Calculated properties

When TaRh [P4/mmm] is calculated with r2SCAN+SOC, the volume is 16 Å³ per atom.
We ran v2-sregTM on Cu$_{3}$SbS$_{4}$ [#215] (uniaxial ε_[111] = +2.4%, ε$_{⊥}$ = 0) and found that its computed band gap is 0.0 eV. When unstrained Cu3SbS4 (famatinite, I-42m) is measured, the band gap is 0.74 eV (298 K).
When BaSr$_{5}$SSe$_{3}$Te$_{2}$ [#8] (uniaxial strain ε = -1.6% along [100]) is calculated with DFT-HSE06, the computed smallest direct gap is 2.730 eV, the energy relative to the unstrained cell is 2.128 meV/atom and the uniaxial stress, positive in tension is -1.302 GPa.
When ScV$_{2}$B$_{6}$ [#191] is calculated with DFT (LDA) (remark: doubtful: it includes the strain energy of another functional's geometry), the energy of formation is -0.9 eV per atom.
We ran DFT-PBEsol on FrScO$_{2}$ [#194] and found that its elastic Debye temperature is 338.3 K.
When alpha-MgH$_{2}$ is calculated with DFT-r2SCAN (remark: doubtful), the mean linear thermal expansion coefficient at 300 K is 4.970 10⁻⁶/K, the thermal expansion coefficient across the c axis at 300 K is 3.771 10⁻⁶/K, the thermal expansion coefficient along the c axis at 300 K is 7.367 10⁻⁶/K and the mean Grüneisen parameter at 300 K is 0.415.
When YTlSTe [#160] is calculated with WC, the mean electron mass is 1.04 electron masses.
When Ti$_{2}$IrAl$_{2}$ [#2] is calculated with DFT-r2SCAN, the lattice constant a is 2.983 Å, the lattice constant b is 4.976 Å, the lattice constant c is 5.615 Å, the density is 7.434 g/cm³, the mean distance to the nearest neighbour is 2.631 Å and the mean distance from Ir to its 8 nearest neighbours is 2.655 Å.
When Tl2ZrBr5I [I4mm] is calculated with TASK, the hole mass (harmonic mean over directions) is 1.453 m_e.
When Cu$_{3}$AsS$_{4}$ [#215] ((001) biaxial strain, ε = +0.8%) is calculated with PBEsol+D3, the density of states within about 0.2 eV of the Fermi level is 0.286 states/eV per atom, the energy relative to the unstrained cell is 0.556 meV/atom and the mean in-plane stress, positive in tension is 0.675 GPa.
When WRuCu$_{2}$ [#119] is calculated with DFT-PBEsol (remark: without LO-TO splitting), the top optical phonon is 247 cm⁻¹.
When WAg$_{2}$Ni [#123] is calculated with DFT-r2SCAN, the density is 12.43 g/cm³, the mean distance to the nearest neighbour is 2.573 Å, the lattice constant a is 3.639 Å, the lattice constant c is 4.622 Å and the mean distance from the Ag site to its 12 nearest neighbours is 2.819 Å.
When Hf2Zr2Se7Te [Pm] is calculated with r2SCAN+rVV10 (remark: doubtful: it includes the strain energy of another functional's geometry), the energy of formation is -1.5 eV per atom.
We ran WC on Mn2YSi2 [I4/mmm, tetragonal] and found that its density of states within about 0.2 eV of the Fermi level is 0.529 states/eV per atom, its spin polarisation near the Fermi level is -6.27 % and its largest spin moment on one atom is 1.734 μB. As measured, it has an ordered moment of 2.4 μB (for Mn).
We ran HSE12s on LiLu2NbO6 [R3] (on the lattice of LiLa2NbO6) and found that its computed band gap is 5.1 eV.
When WMoS$_{3}$Se [#156] (uniaxial strain ε = +3.6% along [0001]) is calculated with GFN1-xTB (tight binding) (remark: doubtful: it relaxed to a cell whose proportions differ from the given one's by over 8%), the volume is 18 Å³ per atom.
We ran DFT (LDA) on Al$_{3}$P$_{2}$As [#31] and found that its energy of formation is -0.6 eV per atom.
When SiCl$_{3}$ [#148] is calculated with rVV10, the computed band gap is 4.8 eV.
We ran DFT-HSE06 on ZrPtIn$_{5}$ [#123] (remark: doubtful: it includes the strain energy of another functional's geometry) and found that its energy of formation is -0.4 eV per atom.
We ran DFT-HSE06 on Au2SbSn [Pm] and found that its density of states within about 0.2 eV of the Fermi level is 0.368 states/eV per atom and its mean Fermi velocity is 11.25 10⁵ m/s.
We ran B3LYP on CaCdSn$_{3}$O$_{8}$ [#8] (with the lattice vectors of SrCaSn$_{3}$O$_{8}$) and found that its computed smallest direct gap is 3.710 eV.
When TiSn3S6Te2 [P3m1] (-1.5% uniaxial strain along [11-20]) is calculated with HSE06+D3(BJ), the volume is 23 Å³ per atom.
When Na$_{2}$CaSnSTe$_{3}$ [#8] ((100) biaxial strain, ε = +3%) is calculated with rSCAN, the computed smallest direct gap is 1.303 eV.
When KLaCs$_{2}$I$_{6}$ [#146] is calculated with DFT-PBEsol (remark: without LO-TO splitting), the top optical phonon is 135 cm⁻¹.
We ran G0W0+BSE on ordered Ga$_{0.25}$Al$_{0.75}$N [#38] (uniaxial strain ε = +2% along [100]) and found that its refractive index at 589 nm with excitons is 2.251.
We ran DFT-r2SCAN on CrGa$_{2}$S$_{4}$ [#164] (+1.5% biaxial strain parallel to (0001), zero out-of-plane strain) and found that its density of states within about 0.2 eV of the Fermi level is 0.514 states/eV per atom, its spin polarisation near the Fermi level is 77.78 % and its largest spin moment on one atom is 3.662 μB.
When Ba$_{4}$Se$_{2}$BrCl$_{3}$ [#8] is calculated with G0W0+BSE, the binding energy of the lowest direct exciton is 0.627 eV and the refractive index at 589 nm with excitons is 2.031.
We ran SevenNet-0+D3(BJ) (machine-learned potential) on SrSnSeO6 [P312] and found that its bulk modulus is 97 GPa.
We ran DFT-PBEsol on LaTi2CoPd [I4mm] and found that its bulk modulus is 113 GPa.
We ran PBEsol+DMFT on TiIrCo$_{2}$ [#123] and found that its largest lasting moment of a d shell in the paramagnet is 0.330 μB, its largest instantaneous moment of a d shell is 1.588 μB and its mass enhancement of the quasiparticles is 1.462.
When PdPt3Te4 [C2/m] is calculated with DFT-r2SCAN (remark: without LO-TO splitting), the top optical phonon is 160 cm⁻¹.
When berndtite (SnS$_{2}$) [#164] (+1.6% biaxial strain parallel to (10$\bar{1}$0), zero out-of-plane strain) is calculated with HSE06+D3 (remark: without LO-TO splitting), the top optical phonon is 349 cm⁻¹. When unstrained SnS2 (P-3m1) is measured, the highest zone-centre phonon is 339 cm⁻¹ (single crystal, room-temperature far-infrared reflectivity).